First-principles data

| formula | space group | system | theory | remark | result | measured |
|---|---|---|---|---|---|---|
| SnPbNa2Cl6 | R3, rhombohedral | - | PBEsol+D3 | - | incompressibility 21 GPa | - |
| CdSrBaF6 | Imm2, orthorhombic | - | evGW0@r2SCAN | - | theoretical band-gap energy 8.44 eV | - |
| GeSiC2 | R3m, rhombohedral | uniaxial ε_[0001] = +1%, ε_⊥ = 0 | DFT (r2SCAN) | - | E_strained − E_unstrained 1.642 meV per atom; uniaxial normal stress (compression negative) 4.616 GPa | - |
| NiNbHf | Ima2, orthorhombic | - | SevenNet-0 (machine-learned potential) | - | lowest zone-center optical phonon frequency (negative if imaginary) 75.47 cm^-1 | - |
| NiPtSi2 | Pmn2_1, orthorhombic | - | DFT (PBEsol) | - | bulk resistivity at room temperature 15.5 μΩ·cm | - |
| Li2O | P42/mnm | -3.6% biaxial strain in the (110) plane | DFT (r2SCAN) | without LO-TO splitting | highest phonon wavenumber at q = 0 (without LO–TO splitting) 778 cm^-1 | unstrained Li2O (antifluorite, Fm-3m): highest zone-centre phonon 520 cm⁻¹ (powder, Raman spectroscopy) |
| MnW3Ta2 | R-3m, rhombohedral | - | MACE-MPA-0 (machine-learned potential) | - | volume 16.4 A^3/atom | - |
| Pb5Se4Te | R-3m, rhombohedral | under biaxial strain of -1% in the (0001) plane | HISS+SOC | doubtful: the gap is so narrow that the bands may be crossed or inverted | theoretical smallest direct gap 0.195 eV | - |
| Ag2TeI4 | I4/m, tetragonal | under biaxial strain of +0.8% in the (100) plane | DFT (r2SCAN) | - | E_strained − E_unstrained 0.429 meV per atom; mean in-plane stress σ_∥ (positive = tensile) 0.221 GPa | - |
| AgKTe | P-62m, hexagonal | - | SevenNet-l3i5 (machine-learned potential) | - | C44 7.42 GPa; largest normal-mode wavenumber at the simulation cell's Brillouin-zone center 138.9 cm^-1; ν_H 0.353; longitudinal sound velocity v_l (polycrystalline) 2.853 km s⁻¹; transverse sound velocity v_t of the polycrystalline aggregate 1.360 km s⁻¹; elastic-constant Debye temperature T_D 148.5 K | - |
| Zr3Cu3SiGe2 | P-62m | - | PET-OMat-S (machine-learned potential) | without LO-TO splitting | highest phonon wavenumber at q = 0 (without LO–TO splitting) 288 cm^-1 | - |
| SrTiO3 | P21/m | -3% uniaxial strain along [001] | DFT (r2SCAN) | - | theoretical smallest direct gap 4.578 eV | unstrained SrTiO3 (cubic perovskite, Pm-3m): smallest direct gap 3.75 eV (Γ-Γ) |
| MoNb4 | I4/m, tetragonal | - | OFR2 | - | theoretical band-gap energy 0.00 eV | - |
| Al3PdZr3Ge2 | P-62m, hexagonal | - | AM05 | - | formation energy -0.73 eV atom⁻¹ | - |
| VCu2LiSeS3 | Cm, monoclinic | - | DFT (r2SCAN) | - | largest normal-mode wavenumber at the simulation cell's Brillouin-zone center 473.5 cm^-1; mixing energy relative to LiCu2VSe4 and LiCu2VS4 in the P-42m structure -1.931 meV per atom | - |
| Ag2LiRbTe2 | P-3m1, trigonal | - | DFT (PBEsol) | without LO-TO splitting | highest phonon wavenumber at q = 0 (without LO–TO splitting) 231 cm^-1 | - |
| ZnSnO3 | R32 | - | TASK | - | theoretical band-gap energy 2.70 eV | ZnSnO3 (phase not stated): band gap 3.5 eV (1e+20 carriers per cm³) |
| AgNiTi2 | Fm-3m, cubic | at the lattice parameters of Sc2NiAg | DFT (PBEsol) | - | net magnetic moment μ 0.42 μ_B/atom | - |
| CrZr2N | R-3m, rhombohedral | - | DFT-LDA | doubtful: it relaxed to a cell whose proportions differ from the given one's by over 8% | formation energy -0.73 eV atom⁻¹ | - |
| In6Cd2ZnY3 | C2/m, monoclinic | - | DFT (PBEsol) | - | formation energy -0.45 eV atom⁻¹ | - |
| Ag2CaGe | R-3m, rhombohedral | - | DFT-LDA | - | formation energy -0.23 eV atom⁻¹ | - |
| GaNi2Y | P6_3/mmc, hexagonal | - | DFT (PBEsol) | - | lowest zone-center optical phonon frequency (negative if imaginary) 79.40 cm^-1; basal-plane resistivity due to electron-phonon scattering at 300 K 12.42 μΩ·cm; phonon-induced electrical resistivity in the c direction at 300 K 24.77 μΩ·cm; electron-phonon interaction constant lambda 0.323; electronic MFP λ_e (T = 300 K) 7.447 nm | - |
| KLiBe2As2 | P-3m1 | - | PET-OMAD-S+D3(BJ) (machine-learned potential) | doubtful: it relaxed to a cell whose proportions differ from the given one's by over 8% | C44 33.48 GPa; ν_H 0.202; longitudinal sound velocity v_l (polycrystalline) 5.448 km s⁻¹; transverse sound velocity v_t of the polycrystalline aggregate 3.329 km s⁻¹; elastic-constant Debye temperature T_D 430.9 K | - |
| SrAg2GeCl6 | R3, rhombohedral | - | GW (G0W0 from HSE06) | - | theoretical smallest direct gap 5.351 eV | - |